DFT results

[r²SCAN] Nb2Mo2CN3 (P3m1, trigonal), P = 4.5 GPa: density of states within about 0.2 eV of the Fermi level = 0.366 states/eV per atom
[GGA-PBEsol] W5Al2CN2 (R-3m): volume = 12.2 Å³ per atom
[r2SCAN+D3(BJ)] C6H16Cu2N2O12 (P-1, triclinic): lattice constant b = 7.222 Å, density = 2.135 g/cm³, mean distance to the nearest neighbour = 1.137 Å, shortest distance from O to its first shell of neighbours = 0.974 Å, longest distance from O to its first shell of neighbours = 1.283 Å
[HSE] YAP (yttrium orthoaluminate), +2% (100) biaxial strain: computed smallest direct gap = 7.157 eV
[GGA-PBEsol] Nb3Co3Cu4 (P3m1, trigonal): volume = 13.2 Å³ per atom
[HSE] rock-salt InAs (Fm-3m): bulk modulus = 72 GPa [measured: bulk modulus 40.6 GPa (rock-salt, high-pressure phase, extrapolated to zero pressure, EDXD)]
[DFT-LDA] Zn2SnTe4 (I-42m, tetragonal): energy of formation = -0.17 eV per atom
[r2SCAN+D3(BJ)] Bi4P2Se3 (P-3m1, trigonal): mean electron mass = 0.13 electron masses
[PET-OMat-S (machine-learned potential)] Y4TiP5 (I4/m, tetragonal): bulk modulus = 90 GPa
[PBEsol+D3(BJ)] cubic lanthanum aluminate (Pm-3m, cubic), -2% (001) biaxial strain: computed smallest direct gap = 3.273 eV [measured: unstrained LaAlO3 (R-3c): band gap 5.6 eV (single crystal, optical measurement)]
[r2SCAN+SOC] Lu3Ga2Al2N7 (R3m, rhombohedral): hole mass (harmonic mean over directions) = 0.442 m_e
[HSE] scheelite-type yttrium orthovanadate, uniaxially strained by -4.5% along [001] (remark: doubtful): hole mass (harmonic mean over directions) = 2.022 m_e
[GGA-PBEsol] Fr4HgP2 (R-3m, rhombohedral): lowest optical phonon at the zone centre (negative if imaginary) = 26.64 cm⁻¹
[AM05] SnZrO3 (Amm2), +1% biaxial strain in the (010) plane: computed smallest direct gap = 2.476 eV
[r²SCAN] NaBa2Fe2N3 (C2/c, monoclinic): mean electron mass = 1.60 electron masses
[GGA-PBEsol] CrV3C2N2 (P-6m2, hexagonal): lattice constant a = 2.741 Å, lattice constant c = 10.57 Å, density = 6.200 g/cm³, mean distance to the nearest neighbour = 2.043 Å
[r²SCAN] CaAgTeCl (R-3m, rhombohedral): hole mass (harmonic mean over directions) = 0.558 m_e
[GGA-PBEsol] rock-salt NaCl (Fm-3m), +2.25% biaxial strain in the (110) plane: mean electron mass = 0.39 electron masses
[mBEEF] SiSe2 (silicon diselenide) (P-3m1, trigonal): reflectance at 589 nm = 28.17 %, refractive index at 589 nm = 3.256, extinction coefficient at 589 nm = 0.140, refractive index at 193 nm = 2.648, extinction coefficient at 193 nm = 2.700
[r²SCAN] CsRuO3 (R-3m, rhombohedral), fixed RbRuO3 cell: mean distance to the nearest neighbour = 2.136 Å, mean distance from the Cs site to its 9 nearest neighbours = 2.962 Å
[mBEEF] SrCo2Ga2 (Fddd) (remark: doubtful: the gap is so narrow that the bands may be crossed or inverted): computed smallest direct gap = 0.100 eV
[r²SCAN] MoRu2Al6 (Fmmm), +0.5% biaxial strain in the (001) plane: volume = 14.3 Å³ per atom
[MACE-MPA-0 (machine-learned potential)] SnAu2InBi (P3m1): shear modulus (Hill average) = 6.51 GPa, Young's modulus (Hill average) = 18.45 GPa, elastic constant C11 = 71.28 GPa, elastic constant C12 = 46.08 GPa, elastic constant C13 = 27.67 GPa, elastic constant C33 = 33.40 GPa
[optB88-vdW] MnSi (manganese monosilicide) (Pm-3m, cubic): bulk modulus = 220 GPa [measured: MnSi (P213): bulk modulus 167 GPa (X-ray diffraction in a diamond anvil cell)]
[SCAN] CaHgGe (P4/nmm, tetragonal) (remark: doubtful: it includes the strain energy of another functional's geometry): energy relative to the P63/mmc structure = 131.6 meV/atom
[MACE-MPA-0 (machine-learned potential)] Pd2Co3Ni2 (R3m, rhombohedral), -1% (11-20) biaxial strain: volume = 12.3 Å³ per atom
[r²SCAN] Al4CO4 (Cmc21), +1% uniaxial strain along [100], other dimensions held: median energy of the optical transitions = 9.692 eV, energy relative to the unstrained cell = 1.050 meV/atom, uniaxial stress, positive in tension = 2.986 GPa
[vdW-DF2] PbPd6Bi (Cmmm, orthorhombic), Cmmm ordering (remark: doubtful: it includes the strain energy of another functional's geometry): energy relative to the P4/mmm order = 0.135 meV/atom
[GGA-PBEsol] IrCo6Ni5 (Cmmm, orthorhombic) (remark: without LO-TO splitting): top optical phonon = 280 cm⁻¹
[GGA-PBEsol] Fe5Ir (Amm2, orthorhombic) (remark: doubtful): volume = 10.8 Å³ per atom
[GGA-PBEsol] BeCu2SiS4 (Ama2, orthorhombic): hole mass (harmonic mean over directions) = 0.599 m_e, energy relative to the I-42m order = -1.140 meV/atom
[GGA-PBEsol] Cs2PtF6 (cesium hexafluoroplatinate(IV)) (Fm-3m, cubic): static permittivity = 5.5